Calculated properties

CuInSe2 in R3m, +1% uniaxial strain along [11-20] / PBEsol / volume 24.0 Å³ per atom [measured: unstrained CuInSe2 (I-42d): volume = 24.29 Å³/atom (diffraction)]
trigonal CoFe$_3$Ni$_2$ in P3m1 / PBEsol / volume 10.9 Å³ per atom